Computed values

Calculations on trigonal AlIn2P2As(11-20) surface (space group P3m1) (4.2 Å thick film) with RPBE yield an ionization energy of 5.3 eV. Calculations on rhombohedral ordered Ga0.5Al0.5P(11-20) surface (space group R3m) (9.7 Å thick film) with HSE06@PBE yield an ionization energy of 6.0 eV. Calculations on a sheet of Hf2SnS6 (space group C2/m) (1 layer) with PBEsol yield an ionization energy of 6.6 eV. With r2SCAN, we obtain for the (10-10) surface of ScAlN2 (space group R-3m) (5.3 Å film) an ionization energy of 4.6 eV. Calculations on a freestanding sheet of monoclinic ordered Hf0.5Zr0.5S2 (space group C2/m) (2-layer stack) with PBE+D3(BJ) yield an ionization energy of 6.3 eV. With PBEsol, we obtain for a freestanding sheet of Sb2Se3 an ionization energy of 5.6 eV. Calculations on a (11-20)-cut slab of ordered Cd0.5Hg0.5Te (around 7 Å thick, {110} surface in the parent cubic setting, substitutional Se on the outermost Te sites) with PBEsol yield an ionization energy of 5.5 eV. With PBEsol+D3, we obtain for rhombohedral KO3Br(11-20) surface (space group R3m) (14.8 Å thick film) an ionization energy of 6.4 eV. With rev-vdW-DF2, we obtain for a freestanding sheet of monoclinic ordered W0.5Mo0.5STe (space group Cm) (2-layer stack) an ionization energy of 5.2 eV. With HSE06@PBE, we obtain for the (010) surface of MgZn3O4 (space group Amm2) (11.7 Å film) (remark: doubtful: the k-points may have missed a band edge, or a crossing of bands) an ionization energy of 6.4 eV. Calculations on the (100) surface of MgZnF4 (space group P-421m) (4.7 Å film) with PBEsol yield an ionization energy of 8.6 eV. Calculations on the (110) surface plane of TiO2(B) (7.2 Å thick film) with HSEsol yield an ionization energy of 8.5 eV. Measurements on TiO2 (P42/mnm) find an ionisation energy of 8.2 eV ((110) face).